1. α-NaFeO2-type SrHfN2 (R-3m): G0W0 with the Wannier-Mott model (from r²SCAN) (remark: estimated for the indirect exciton, with the direct one at 1.78 eV, and with the binding by the Wannier-Mott model) calculated optical energy gap from BSE on top of G0W0 1.13 eV
2. Ba₃Sr₄O₇ (Immm, #71): G0W0 with the Bethe-Salpeter equation (from r²SCAN) calculated optical energy gap from BSE on top of G0W0 4.00 eV, G0W0-BSE energy of the first direct exciton 4.02 eV, calculated excitonic binding energy entering the optical bandgap 0.51 eV
3. Li2BeSiO4 (Pc): G0W0 with the Bethe-Salpeter equation (from r²SCAN) (remark: estimated for the indirect exciton, with the direct one at 8.94 eV) calculated optical energy gap from BSE on top of G0W0 8.64 eV
4. AlGeO3 (P-31m): G0W0 with the Bethe-Salpeter equation (from r²SCAN) calculated optical energy gap from BSE on top of G0W0 5.77 eV, G0W0-BSE energy of the first direct exciton 5.77 eV, calculated excitonic binding energy entering the optical bandgap 0.47 eV
5. Na₆O(SO₄)₂ (Fm3̄m, #225): G0W0 with the Bethe-Salpeter equation (from r²SCAN) calculated optical energy gap from BSE on top of G0W0 5.17 eV, G0W0-BSE energy of the first direct exciton 5.20 eV, calculated excitonic binding energy entering the optical bandgap 1.30 eV
6. ScInS3 (Cmc21): G0W0 with the Bethe-Salpeter equation (from r²SCAN) (remark: estimated for the indirect exciton, with the direct one at 3.16 eV) calculated optical energy gap from BSE on top of G0W0 3.06 eV
7. Sr₂RhTaO₆ (I4/m, #87): G0W0 with the Bethe-Salpeter equation (from r²SCAN) calculated optical energy gap from BSE on top of G0W0 2.50 eV, G0W0-BSE energy of the first direct exciton 2.52 eV, calculated excitonic binding energy entering the optical bandgap 0.53 eV
8. Na₂Se₂O₇ (P1̄, #2): G0W0 with the Bethe-Salpeter equation (from r²SCAN) (remark: estimated for the indirect exciton, with the direct one at 5.00 eV) calculated optical energy gap from BSE on top of G0W0 4.87 eV
9. CaGeO₃ (I4₁/a, #88): G0W0 with the Bethe-Salpeter equation (from r²SCAN) (remark: estimated for the indirect exciton, with the direct one at 5.27 eV) calculated optical energy gap from BSE on top of G0W0 5.17 eV
10. La₃RhO₆ (R3̄, #148): G0W0 with the Bethe-Salpeter equation (from r²SCAN) calculated optical energy gap from BSE on top of G0W0 1.75 eV, G0W0-BSE energy of the first direct exciton 1.79 eV, calculated excitonic binding energy entering the optical bandgap 1.39 eV
11. Zn3SeS2 (Cc): G0W0 with the Wannier-Mott model (from r²SCAN) (remark: with the binding by the Wannier-Mott model) calculated optical energy gap from BSE on top of G0W0 3.32 eV, G0W0-BSE energy of the first direct exciton 3.32 eV
12. ordered Cd₀.₇₅Zn₀.₂₅S (P4̄3m, #215): G0W0 with the Wannier-Mott model (from r²SCAN) (remark: with the binding by the Wannier-Mott model) calculated optical energy gap from BSE on top of G0W0 2.49 eV, G0W0-BSE energy of the first direct exciton 2.49 eV
13. LuYO₂(O₂) (Cm, #8): G0W0 with the Bethe-Salpeter equation (from r²SCAN) (remark: estimated for the indirect exciton, with the direct one at 4.92 eV) calculated optical energy gap from BSE on top of G0W0 4.76 eV
14. Na₆ZnZr₃Si₂O₈(PO₄)₄ (P1, #1): G0W0 with the Bethe-Salpeter equation (from r²SCAN) calculated optical energy gap from BSE on top of G0W0 6.13 eV, G0W0-BSE energy of the first direct exciton 6.16 eV, calculated excitonic binding energy entering the optical bandgap 1.53 eV
15. HfZr3O8 (P1): G0W0 with the Bethe-Salpeter equation (from r²SCAN) (remark: estimated for the indirect exciton, with the direct one at 5.47 eV) calculated optical energy gap from BSE on top of G0W0 5.25 eV
16. clinopyroxene MgGeO3 (C2/c): G0W0 with the Bethe-Salpeter equation (from r²SCAN) (remark: estimated for the indirect exciton, with the direct one at 5.44 eV) calculated optical energy gap from BSE on top of G0W0 5.28 eV; vs experiment: MgGeO3 (Pbca): optical gap = 5.68 eV (polycrystal, 295 K, diffuse reflectance)
17. Ga₂MoO₆ (P4₂/mnm, #136): G0W0 with the Bethe-Salpeter equation (from r²SCAN) calculated optical energy gap from BSE on top of G0W0 1.77 eV, G0W0-BSE energy of the first direct exciton 1.77 eV, calculated excitonic binding energy entering the optical bandgap 0.27 eV
18. MgZn₂Se₃ (Cc, #9): G0W0 with the Wannier-Mott model (from r²SCAN) (remark: with the binding by the Wannier-Mott model) calculated optical energy gap from BSE on top of G0W0 3.27 eV, G0W0-BSE energy of the first direct exciton 3.27 eV
19. Sc₂In₄O₉ (P3̄c1, #165): G0W0 with the Bethe-Salpeter equation (from r²SCAN) (remark: estimated for the indirect exciton, with the direct one at 4.26 eV) calculated optical energy gap from BSE on top of G0W0 4.13 eV
20. YInO3 (P63cm): G0W0 with the Bethe-Salpeter equation (from r²SCAN) (remark: estimated for the indirect exciton, with the direct one at 4.01 eV) calculated optical energy gap from BSE on top of G0W0 3.67 eV; vs experiment: band gap = 3.8 eV (powder, diffuse reflectance edge)
21. Sc₃GaO₆ (R3̄, #148): G0W0 with the Bethe-Salpeter equation (from r²SCAN) calculated optical energy gap from BSE on top of G0W0 6.28 eV, G0W0-BSE energy of the first direct exciton 6.36 eV, calculated excitonic binding energy entering the optical bandgap 0.86 eV
22. ordered TlSe₀.₅S₀.₅ (Fmmm, #69): G0W0 with the Wannier-Mott model (from r²SCAN) (remark: estimated for the indirect exciton, with the direct one at 1.53 eV, and with the binding by the Wannier-Mott model) calculated optical energy gap from BSE on top of G0W0 0.91 eV
23. kesterite Ag₂ZnSnTe₄: G0W0 with the Wannier-Mott model (from r²SCAN) (remark: with the binding by the Wannier-Mott model) calculated optical energy gap from BSE on top of G0W0 0.87 eV, G0W0-BSE energy of the first direct exciton 0.87 eV
24. InAl₂N₃ (Cmc2₁, #36): G0W0 with the Wannier-Mott model (from r²SCAN) (remark: with the binding by the Wannier-Mott model) calculated optical energy gap from BSE on top of G0W0 3.81 eV, G0W0-BSE energy of the first direct exciton 3.81 eV
25. Li2Ti3O7 (P21/m): G0W0 with the Bethe-Salpeter equation (from r²SCAN) calculated optical energy gap from BSE on top of G0W0 4.35 eV, G0W0-BSE energy of the first direct exciton 4.42 eV, calculated excitonic binding energy entering the optical bandgap 0.84 eV
26. HfF4 (C2/c): G0W0 with the Bethe-Salpeter equation (from r²SCAN) (remark: estimated for the indirect exciton, with the direct one at 8.22 eV) calculated optical energy gap from BSE on top of G0W0 8.11 eV
27. Li₄ZrO₄ (Cmcm, #63): G0W0 with the Bethe-Salpeter equation (from r²SCAN) (remark: estimated for the indirect exciton, with the direct one at 6.16 eV) calculated optical energy gap from BSE on top of G0W0 5.91 eV
28. beta-GaSe (P63/mmc): G0W0 with the Wannier-Mott model (from r²SCAN) (remark: with the binding by the Wannier-Mott model) calculated optical energy gap from BSE on top of G0W0 2.19 eV, G0W0-BSE energy of the first direct exciton 2.19 eV; vs experiment: band gap = 2.09 eV (hexagonal)
29. Si₂ON₂ (Cmc2₁, #36): G0W0 with the Bethe-Salpeter equation (from r²SCAN) calculated optical energy gap from BSE on top of G0W0 7.09 eV, G0W0-BSE energy of the first direct exciton 7.09 eV, calculated excitonic binding energy entering the optical bandgap 0.54 eV
30. Na3VO4 (Pmn21): G0W0 with the Bethe-Salpeter equation (from r²SCAN) calculated optical energy gap from BSE on top of G0W0 3.95 eV, G0W0-BSE energy of the first direct exciton 4.00 eV, calculated excitonic binding energy entering the optical bandgap 3.09 eV
31. Al₄SiC₄ (P6₃mc, #186): G0W0 with the Wannier-Mott model (from r²SCAN) (remark: estimated for the indirect exciton, with the direct one at 2.85 eV, and with the binding by the Wannier-Mott model) calculated optical energy gap from BSE on top of G0W0 2.14 eV; vs experiment: band gap = 2.4 eV (hexagonal, single crystal, UV-Vis-NIR transmittance)
32. MgZrN2 (I41/amd): G0W0 with the Wannier-Mott model (from r²SCAN) (remark: with the binding by the Wannier-Mott model) calculated optical energy gap from BSE on top of G0W0 1.61 eV, G0W0-BSE energy of the first direct exciton 1.61 eV